Computed values

r²SCAN+U+rVV10 gives RbZnTiCl6 [C2] a computed minimum direct energy gap of 1.86 eV.
DFT-HSE06 gives Y2OSe2 [Pnma] a computed minimum direct energy gap of 2.66 eV and a bandgap calculated with spin–orbit coupling (SOC) of 2.60 eV.
DFT-HSE06 gives K4MgH6 [P4/mnc] a computed minimum direct energy gap of 3.71 eV and a bandgap calculated with spin–orbit coupling (SOC) of 3.39 eV.
DFT-HSE06 predicts that AlSiAsSe [P3m1] has a computed minimum direct energy gap of 2.25 eV and a bandgap calculated with spin–orbit coupling (SOC) of 1.50 eV.
DFT-HSE06 predicts that K4Mn3Cl10 [I4/mmm] has a computed minimum direct energy gap of 5.59 eV.
DFT-r2SCAN predicts that Na4Se3S [P3m1] has a computed minimum direct energy gap of 0.98 eV.
DFT-HSE06 predicts that CoMn3(PO4)4 [Pm] has a computed minimum direct energy gap of 2.30 eV.
DFT-r2SCAN gives AmGeF7 [P21] a computed minimum direct energy gap of 0.77 eV and a bandgap calculated with spin–orbit coupling (SOC) of 0.43 eV.
DFT-HSE06 gives KAgBeCl4 [P21/m] a computed minimum direct energy gap of 5.18 eV and a bandgap calculated with spin–orbit coupling (SOC) of 5.07 eV.
DFT-HSE06 predicts that RaP3 [C2/m] has a computed minimum direct energy gap of 1.36 eV, a bandgap calculated with spin–orbit coupling (SOC) of 1.27 eV and a computed smallest direct gap including spin–orbit coupling (SOC) of 1.36 eV.
DFT-HSE06 gives TeSeO4 [Cc] a computed minimum direct energy gap of 4.31 eV, a bandgap calculated with spin–orbit coupling (SOC) of 4.04 eV and a computed smallest direct gap including spin–orbit coupling (SOC) of 4.18 eV.
DFT-HSE06 gives LaMgGeF [P4/nmm] a computed minimum direct energy gap of 0.41 eV, a bandgap calculated with spin–orbit coupling (SOC) of 0.32 eV and a computed smallest direct gap including spin–orbit coupling (SOC) of 0.32 eV.
DFT-HSE06 gives Ba2H3Cl [P-3m1] a computed minimum direct energy gap of 3.49 eV and a bandgap calculated with spin–orbit coupling (SOC) of 3.04 eV.
DFT-HSE06 gives KNiP3O9 [R3] a computed minimum direct energy gap of 6.21 eV.
DFT-HSE06 gives K2GeS6O21 [P-3] a computed minimum direct energy gap of 6.30 eV and a bandgap calculated with spin–orbit coupling (SOC) of 6.22 eV.
DFT-r2SCAN gives NiCoCr4S8 [F-43m] a computed minimum direct energy gap of 0.43 eV.
DFT-HSE06 gives PuMg2H7 [P41212] a computed minimum direct energy gap of 2.25 eV.
DFT-HSE06 gives CaPu4O12 [C2/m] a computed minimum direct energy gap of 2.11 eV.
DFT-HSE06 predicts that FeAl2Se3S [P1] has a computed minimum direct energy gap of 3.09 eV.
DFT-HSE06 gives C7H5NO4 [P-1] a computed minimum direct energy gap of 4.03 eV and a bandgap calculated with spin–orbit coupling (SOC) of 3.81 eV.
DFT-HSE06 predicts that FeNbMoO6 [P42nm] has a computed minimum direct energy gap of 1.39 eV.
GW (G0W0 from r²SCAN) predicts that P [C2/m] has a computed minimum direct energy gap of 4.54 eV, a Z(VBM) of 0.77 and a quasiparticle weight at the conduction band minimum of 0.79. When P (black phosphorus (orthorhombic), Cmce) is measured, the band gap is 0.33 eV (4.4 K, scanning tunneling spectroscopy).
DFT-HSE06 gives CH4BaN6O4 [P-1] a computed minimum direct energy gap of 4.27 eV and a bandgap calculated with spin–orbit coupling (SOC) of 4.27 eV.
DFT-HSE06 predicts that UOCl4 [I4/m] has a computed minimum direct energy gap of 3.03 eV, a bandgap calculated with spin–orbit coupling (SOC) of 2.57 eV and a computed smallest direct gap including spin–orbit coupling (SOC) of 2.77 eV.